DFT results

Sr$_3$Ge$_2$B$_6$O$_{16}$ (P$\bar{1}$); HSE06; lattice thermal conductivity along the most conductive direction at 300 K from the Boltzmann transport equation with HSE06: 3.88 W/(m·K)
Sr3GeN3 (R-3); HSE06; lattice thermal conductivity along the most conductive direction at 300 K from the Boltzmann transport equation with HSE06: 4.89 W/(m·K)
Ag2 Mg1 Si1 Te4 (I-42m), temperature: 300; HSE06; lattice thermal conductivity along the most conductive direction at 300 K from the Boltzmann transport equation with HSE06: 1.52 W/(m·K); directionally averaged lattice thermal conductivity κ$_L$ of the isotopically pure crystal at 300 K from the HSE06 phonon BTE: 1.43 W/(m·K); Γ$_{4ph}$/Γ$_{total}$ of heat-carrying modes (300 K, BTE, HSE06): 24.0 %; phonon mean free path at 50% cumulative lattice thermal conductivity at 300 K (BTE, HSE06): 44.1 nm; κ$_{ph}$(300 K) along a from HSE06 Boltzmann transport calculations: 1.52 W/(m·K); HSE06-BTE κ$_l$ ∥ b at 300 K: 1.52 W/(m·K)
zinc metagermanate ilmenite; HSE06; lattice thermal conductivity along the most conductive direction at 300 K from the Boltzmann transport equation with HSE06: 10.04 W/(m·K)
Ag$_2$CdSnTe$_4$ (I$\bar{4}$2m), temperature: 300; HSE06+D3; lattice thermal conductivity along the most conductive direction at 300 K from the Boltzmann transport equation with HSE06: 1.06 W/(m·K); directionally averaged lattice thermal conductivity κ$_L$ of the isotopically pure crystal at 300 K from the HSE06 phonon BTE: 0.98 W/(m·K); Γ$_{4ph}$/Γ$_{total}$ of heat-carrying modes (300 K, BTE, HSE06): 36.5 %; phonon mean free path at 50% cumulative lattice thermal conductivity at 300 K (BTE, HSE06): 8.2 nm; κ$_{ph}$(300 K) along a from HSE06 Boltzmann transport calculations: 1.06 W/(m·K); HSE06-BTE κ$_l$ ∥ b at 300 K: 1.06 W/(m·K)
Zn$_4$Se$_3$S (R3m); HSE06; lattice thermal conductivity along the most conductive direction at 300 K from the Boltzmann transport equation with HSE06: 15.49 W/(m·K)
potassium trithiotellurite (K$_2$TeS$_3$) (P2$_1$/c); HSE06; lattice thermal conductivity along the most conductive direction at 300 K from the Boltzmann transport equation with HSE06: 0.69 W/(m·K)
InAlS$_3$ (P6$_1$); HSE06; lattice thermal conductivity along the most conductive direction at 300 K from the Boltzmann transport equation with HSE06: 4.50 W/(m·K)
PtSnO$_4$ (Cmmm), temperature: 300; HSE06; lattice thermal conductivity along the most conductive direction at 300 K from the Boltzmann transport equation with HSE06: 91.27 W/(m·K); directionally averaged lattice thermal conductivity κ$_L$ of the isotopically pure crystal at 300 K from the HSE06 phonon BTE: 57.89 W/(m·K); Γ$_{4ph}$/Γ$_{total}$ of heat-carrying modes (300 K, BTE, HSE06): 9.1 %; phonon mean free path at 50% cumulative lattice thermal conductivity at 300 K (BTE, HSE06): 95.5 nm; κ$_{ph}$(300 K) along a from HSE06 Boltzmann transport calculations: 40.41 W/(m·K); HSE06-BTE κ$_l$ ∥ b at 300 K: 35.40 W/(m·K)
Ti(CO3)2 (Pa-3), temperature: 300; HSE06; lattice thermal conductivity along the most conductive direction at 300 K from the Boltzmann transport equation with HSE06: 1.45 W/(m·K); directionally averaged lattice thermal conductivity κ$_L$ of the isotopically pure crystal at 300 K from the HSE06 phonon BTE: 1.46 W/(m·K); Γ$_{4ph}$/Γ$_{total}$ of heat-carrying modes (300 K, BTE, HSE06): 32.8 %; phonon mean free path at 50% cumulative lattice thermal conductivity at 300 K (BTE, HSE06): 3.4 nm; κ$_{ph}$(300 K) along a from HSE06 Boltzmann transport calculations: 1.45 W/(m·K); HSE06-BTE κ$_l$ ∥ b at 300 K: 1.45 W/(m·K)
rhombohedral copper(I) ferrite, temperature: 300; HSE06 (remark: without scattering by spins); lattice thermal conductivity along the most conductive direction at 300 K from the Boltzmann transport equation with HSE06: 36.28 W/(m·K); directionally averaged lattice thermal conductivity κ$_L$ of the isotopically pure crystal at 300 K from the HSE06 phonon BTE: 24.37 W/(m·K); κ$_{ph}$(300 K) along a from HSE06 Boltzmann transport calculations: 17.87 W/(m·K); HSE06-BTE κ$_l$ ∥ b at 300 K: 17.87 W/(m·K); HSE06 κ$_{ph}$(300 K) along the crystallographic c axis from the Peierls–Boltzmann equation: 36.28 W/(m·K) [experiment: thermal conductivity 6 W/(m K) (304 K)]
Y2VO4(AsO4) (I-4m2); HSE06; lattice thermal conductivity along the most conductive direction at 300 K from the Boltzmann transport equation with HSE06: 11.06 W/(m·K)
zircon thorium orthogermanate, temperature: 300; HSE06; lattice thermal conductivity along the most conductive direction at 300 K from the Boltzmann transport equation with HSE06: 12.67 W/(m·K); directionally averaged lattice thermal conductivity κ$_L$ of the isotopically pure crystal at 300 K from the HSE06 phonon BTE: 11.47 W/(m·K); Γ$_{4ph}$/Γ$_{total}$ of heat-carrying modes (300 K, BTE, HSE06): 4.0 %; phonon mean free path at 50% cumulative lattice thermal conductivity at 300 K (BTE, HSE06): 60.7 nm; κ$_{ph}$(300 K) along a from HSE06 Boltzmann transport calculations: 10.81 W/(m·K); HSE06-BTE κ$_l$ ∥ b at 300 K: 10.81 W/(m·K)
Ga4GeAs2Te (I-42m), temperature: 300; HSE06; lattice thermal conductivity along the most conductive direction at 300 K from the Boltzmann transport equation with HSE06: 16.79 W/(m·K); directionally averaged lattice thermal conductivity κ$_L$ of the isotopically pure crystal at 300 K from the HSE06 phonon BTE: 16.57 W/(m·K); Γ$_{4ph}$/Γ$_{total}$ of heat-carrying modes (300 K, BTE, HSE06): 8.8 %; phonon mean free path at 50% cumulative lattice thermal conductivity at 300 K (BTE, HSE06): 159.4 nm; κ$_{ph}$(300 K) along a from HSE06 Boltzmann transport calculations: 16.79 W/(m·K); HSE06-BTE κ$_l$ ∥ b at 300 K: 16.79 W/(m·K)
perovskite lanthanum rhodium oxide, temperature: 300; HSE06; lattice thermal conductivity along the most conductive direction at 300 K from the Boltzmann transport equation with HSE06: 6.76 W/(m·K); directionally averaged lattice thermal conductivity κ$_L$ of the isotopically pure crystal at 300 K from the HSE06 phonon BTE: 6.28 W/(m·K); Γ$_{4ph}$/Γ$_{total}$ of heat-carrying modes (300 K, BTE, HSE06): 6.7 %; phonon mean free path at 50% cumulative lattice thermal conductivity at 300 K (BTE, HSE06): 32.7 nm; κ$_{ph}$(300 K) along a from HSE06 Boltzmann transport calculations: 6.22 W/(m·K); HSE06-BTE κ$_l$ ∥ b at 300 K: 5.80 W/(m·K) [experiment: thermal conductivity 1.5 W/(m K) (GdFeO3 type, polycrystal, 300 K)]
CuAlSeS (I2$_1$2$_1$2$_1$); HSE06; lattice thermal conductivity along the most conductive direction at 300 K from the Boltzmann transport equation with HSE06: 5.09 W/(m·K)
AgZn2GaS4 (I-42m), temperature: 300; HSE06; lattice thermal conductivity along the most conductive direction at 300 K from the Boltzmann transport equation with HSE06: 5.88 W/(m·K); directionally averaged lattice thermal conductivity κ$_L$ of the isotopically pure crystal at 300 K from the HSE06 phonon BTE: 5.76 W/(m·K); Γ$_{4ph}$/Γ$_{total}$ of heat-carrying modes (300 K, BTE, HSE06): 23.0 %; phonon mean free path at 50% cumulative lattice thermal conductivity at 300 K (BTE, HSE06): 136.5 nm; κ$_{ph}$(300 K) along a from HSE06 Boltzmann transport calculations: 5.88 W/(m·K); HSE06-BTE κ$_l$ ∥ b at 300 K: 5.88 W/(m·K)